Computed values

WC predicts that Sc5In2N7 [R-3m] has a volume of 12 Å3/atom.
DFT-PBE gives WIr3O8 [C2/m] (+0.75% biaxial strain in the (100) plane) an average DOS within approximately ±0.4 eV of the Fermi level of 0.420 states/eV per atom.
DFT-r2SCAN predicts that NbO4Sc [P-4m2, No. 115] has an a-axis length of 3.496 Å, a c-axis lattice parameter of 5.201 Å, a ρ of 5.274 g cm⁻³ and a nearest-neighbor distance averaged over all atoms of 2.010 Å.
PET-OMAD-S+D3(BJ) (machine-learned potential) gives Ca2TiGeN4 [I-4] (-3% uniaxial strain along [100], other dimensions held) a strain energy of 10.74 meV per atom and a longitudinal stress in uniaxial tension (+) or compression (−) of -8.943 GPa.
DFT-PBEsol predicts that CrN2Ta [P3m1, No. 156] (moments aligned ferromagnetically) has an average DOS within approximately ±0.4 eV of the Fermi level of 0.544 states/eV per atom, a degree of spin polarisation around E_F of -7.75 % and a maximum local spin moment of 1.455 μ_B.
DFT-PBE predicts that Lu2YN3 [Immm] has a volume of 14 Å3/atom.
DFT-PBEsol predicts that Ba2O4Ti [I4/mmm, No. 139] has a calculated minimum direct energy gap of 1.955 eV.
DFT-r2SCAN gives HfO8SiSn2 [Pmmm, No. 47] (+2% (001) biaxial strain) a m_h* (harmonic average over directions) of 2.038 m0, a strain energy of 16.27 meV per atom and an average in-plane stress (tensile positive) of 11.54 GPa.
DFT-PBEsol gives BrP2SrTa [Ima2, No. 46] an enthalpy of formation of -0.9 eV/atom.
DFT-PBE gives ReS2Se2W [P3m1, No. 156] an average DOS within approximately ±0.2 eV of the Fermi level of 0.480 states/eV per atom.
DFT-PBEsol predicts that calcite-type BO3Ti [R-3c, No. 167] has a volume of 9 Å3/atom. Measurements on BO3Ti (R-3c) find a volume of 9.42 Å³/atom (diffraction).
DFT (LDA) predicts that Mo2S10Sn2Zr [P-3m1, No. 164] (remark: doubtful: it includes the strain energy of another functional's geometry) has an enthalpy of formation of -0.8 eV/atom.
DFT-PBEsol gives Mg2SnS3 [Immm] an a-axis length of 3.776 Å, a unit cell dimension b of 5.490 Å, a c-axis lattice parameter of 11.49 Å, a ρ of 3.675 g cm⁻³ and a nearest-neighbor distance averaged over all atoms of 2.614 Å.
DFT-PBE predicts that Mo3TaW3 [Cm, No. 8] (+1% (001) biaxial strain) has an average DOS within approximately ±0.2 eV of the Fermi level of 0.445 states/eV per atom, a strain energy of 4.329 meV per atom and an average in-plane stress (tensile positive) of 4.478 GPa.
PET-OMAD-S (machine-learned potential) predicts that CuAl2-type AgIn2 (-0.8% (001) biaxial strain) has a volume of 22 Å3/atom. Experiment gives unstrained AgIn2 (I4/mcm) a volume of 22.17 Å³/atom (diffraction).
DFT-PBE gives MoO9W2 [P-3m1, No. 164] an a-axis length of 5.416 Å, a c-axis lattice parameter of 6.631 Å, a ρ of 5.990 g cm⁻³, a nearest-neighbor distance averaged over all atoms of 1.912 Å, a minimum first-shell distance around W of 1.917 Å and a maximum first-shell bond length around tungsten of 1.918 Å.